Calculated properties

We ran r²SCAN on monoclinic LaLiGeS4 (space group P21) and found that its volumetric mass density is 3.28 g/cc and its cohesive energy of the solid is 4.45 eV per atom.
When tetragonal Na3BN2 (space group P42/mnm) is calculated with r²SCAN, the ε_inf is 3.15, the minimum optical vibrational frequency is 59 cm-1, the highest phonon frequency at Γ with the non-analytical term correction is 1710 cm-1 and the polar coupling factor 1/ε(∞) − 1/ε(0) is 0.233.
When triclinic Na2CaC2O6 (space group P1) is calculated with r²SCAN, the ε(0) is 7.3.
We ran r²SCAN, from the Fermi surface on rhombohedral niobium cobalt nickel phosphide Nb3Co3Ni17P6 (space group R3m) and found that its ⟨ω_p⟩ is 1.33 eV.
We ran r²SCAN+rVV10 on hexagonal AcBr2F (space group P63/mmc) and found that its volumetric mass density is 5.85 g/cc, its energy above the convex hull of competing phases is 8 meV/atom and its cohesive energy of the solid is 5.05 eV per atom.
When cubic La-Cd-Tl compound La2CdTl (space group Fm-3m) is calculated with r²SCAN, the cell volume per atom is 31.0 Å3/atom.
We ran r²SCAN on BaZnAsH (space group P4/nmm) and found that its cell volume per atom is 21.3 Å3/atom.
We ran Boltzmann equation in PET-MAD, on a structure that the potential relaxed and DFT didn't on trigonal calcium mercury fluoride Ca2HgF6 (space group P-3m1) (temperature: 300) and found that its mean LTC at room temperature (phonon Boltzmann equation, machine-learned force field) is 2.83 W m⁻¹ K⁻¹, its highest principal lattice thermal conductivity at room temperature from the Peierls–Boltzmann equation with a machine-learned force field is 3.06 W m⁻¹ K⁻¹, its κ_L along the lowest-κ direction at room temperature (MLIP, BTE) is 2.38 W m⁻¹ K⁻¹, its κ_L,max/κ_L,min at room temperature (MLIP, BTE) is 1.28, its orientation-averaged phonon thermal conductivity at room temperature excluding phonon-isotope scattering (BTE with MLIP force constants) is 2.85 W m⁻¹ K⁻¹ and its average phonon linewidth as a percentage of frequency at room temperature from a BTE calculation with a machine learning potential (MLP) is 6.0 %.
We ran r²SCAN on rhombohedral FeBiO3 (space group R3c) and found that its maximum on-site magnetic moment is 3.75 μ_B, its saturation magnetic polarisation J_s is 0.00 T and its min(E_non-FM) − E_FM is -280 meV per magnetic atom. In the lab, FeBiO3 (R3c) shows an ordered moment of 4.11 μB (rhombohedrally distorted perovskite, single crystal, for Fe). In the lab, FeBiO3 (R3c) shows a saturation magnetisation of 0.03213 T (298 K, weak ferromagnetism of thin film, fields up to 10 kOe, VSM).
When trigonal sodium aluminum molybdenum oxide NaAlMo2O8 (space group P-3m1) is calculated with r²SCAN, the magnetic moment is 0.00 μB/atom.
We ran r²SCAN on trigonal technetium carbide Tc2C (space group P-31m) and found that its ΔH_f is 0.09 eV per atom.
We ran r²SCAN+rVV10 on hexagonal close-packed Tc and found that its cell volume per atom is 14.1 Å3/atom. Experiment gives it a volume of 14.30 Å³/atom (diffraction).
When CaNi3Ga2 (space group P6/mmm) is calculated with r²SCAN, the electron-phonon resistivity at 300 K is 11.0 μΩ·cm.
When Bi2GeTe4 (space group R-3m) is calculated with r²SCAN+rVV10, the ΔH_f is -0.19 eV per atom. Measurements on Bi2GeTe4 (R-3m) find a formation enthalpy of -149.8 kJ/mol (powder, 298 K, EMF of concentration cells).
When monoclinic Ca2NaIO6 (space group P21/c) is calculated with Boltzmann equation in r²SCAN, the Wigner coherence term as a fraction of the total lattice thermal conductivity at room temperature (r2SCAN, Boltzmann transport) is 16 %, the average lattice thermal conductivity at room temperature (r2SCAN) is 2.62 W m⁻¹ K⁻¹, the κ_ph anisotropy ratio (max/min, 300 K, r2SCAN-BTE) is 1.18, the lowest principal lattice thermal conductivity at room temperature from the phonon Boltzmann equation with r2SCAN force constants is 2.36 W m⁻¹ K⁻¹ and the mean ratio of phonon line width to phonon frequency at room temperature (DFT-BTE, r2SCAN) is 3.1 %.
When monoclinic bismuth niobium oxide BiNbO4 (space group C2/c) is calculated with HSE06, the theoretical smallest direct gap is 3.86 eV, the volumetric mass density is 7.75 g/cc and the energy above the convex hull of competing phases is 29 meV/atom. Experiment gives BiNbO4 (phase not stated) a density of 7.297 g/cm³ (from XRD lattice parameters). Experiment gives BiNbO4 (P-1) an optical gap of 3.36 eV (at an unstated temperature, by diffuse reflectance, on a polycrystal).
When Ba2TlN (space group Cmcm) is calculated with r²SCAN+rVV10, the ΔH_f is -0.59 eV per atom.
We ran r²SCAN+rVV10 on cubic Mn4Se3S (space group P-43m) and found that its cell volume per atom is 23.6 Å3/atom.
When monoclinic PdSeS (space group Cc) is calculated with r²SCAN, of the electrons alone, the refractive index is 4.395 and the optical birefringence is 0.825.
When monoclinic InHg2Se3I (space group P21) is calculated with r²SCAN, the ΔH_f is -0.45 eV per atom.
When trigonal magnesium palladium gold hydride Mg3Pd2AuH3 (space group P-3m1) is calculated with r²SCAN, the constant-volume dP/dT at room temperature calculated with the r2SCAN functional is 5.77 MPa/K.
When rhombohedral bismuth magnesium telluride Bi2MgTe4 (space group R-3m) is calculated with optB86b-vdW, the magnetic moment is 0.00 μB/atom.
We ran r²SCAN on cubic rhodium phosphide Rh2P (space group Fm-3m) and found that its electron-phonon resistivity at 300 K is 3.9 μΩ·cm.
We ran r²SCAN+rVV10 on rhombohedral SiC (space group R-3m) and found that its volumetric mass density is 1.83 g/cc, its energy above the convex hull of competing phases is 896 meV/atom and its cohesive energy of the solid is 5.69 eV per atom. In experiments on SiC (P63mc), the density is 3.217 g/cm³ (green abrasive grain, 99.5% SiC). In experiments on SiC (phase not stated), the cohesive energy is 283 kcal/mol (heat of vaporization).
When rhombohedral sodium copper phosphide NaCu4P2 (space group R-3m) is calculated with r²SCAN, the ΔH_f is -0.24 eV per atom.
We ran a learned potential, at 300 K with vibrations, on a structure that the potential relaxed and DFT didn't on tetragonal gadolinium cobalt boride GdCo4B4 (space group P42/n) and found that its vibrationally corrected equilibrium volume at room temperature (machine learning interatomic potential) is 10.27 Å3/atom.
When HfZrPdN (space group Cmcm) is calculated with r²SCAN, the magnetic moment is 0.00 μB/atom.
We ran DD-r²SCANH with spin-orbit coupling on orthorhombic InLiGeS4 (space group Imma) and found that its theoretical band gap is 1.11 eV.
We ran the Wannier-Mott model (on r²SCAN's masses and permittivity) on tetragonal magnesium cadmium arsenide Mg2CdAs2 (space group I-42d) and found that its Wannier exciton Bohr radius a_X is 65.4 Å and its Wannier-Mott exciton binding energy is 0.012 eV.
We ran r²SCAN on tetragonal strontium silver bromide SrAg2Br4 (space group I4/mmm) and found that its cell volume per atom is 29.3 Å3/atom.
When Zr2PdH2 (space group I4/mmm) is calculated with r²SCAN, the r2SCAN plasma frequency is 4.90 eV, the ρ(300 K) for 8 nm × 8 nm wire from r2SCAN is 58.1 μΩ·cm, the electrical resistivity due to phonon scattering at 77 K, calculated with Ziman's formula and the r2SCAN functional is 11.14 μΩ·cm, the r2SCAN phonon-limited TCR at room temperature is 0.35 % per K, the τ_Drude (300 K, r2SCAN) is 3.8 fs and the maximum-to-minimum directional resistivity ratio is 1.16.
When RbPdP (space group P4/nmm) is calculated with r²SCAN, the ρ_ph(300 K) along the most conductive axis is 51.15 μΩ·cm, the maximum-to-minimum directional resistivity ratio is 12.33, the electrical resistivity due to phonon scattering at 77 K, calculated with Ziman's formula and the r2SCAN functional is 15.78 μΩ·cm, the r2SCAN phonon-limited TCR at room temperature is 0.346 % per K, the τ_Drude (300 K, r2SCAN) is 4.6 fs and the r2SCAN plasma frequency is 3.81 eV.